We ran PBEsol+U+D3(BJ)-ATM on ordered Zr0.5Ti0.5Se2 in Pmmn (remark: doubtful: it relaxed to a cell whose proportions differ from the given one's by over 8%) and found that its average volume per atom is 23.1 Å3/atom. As measured, Zr0.5Ti0.5Se2 (P2/m) has a volume of 23.13 Å³/atom (diffraction).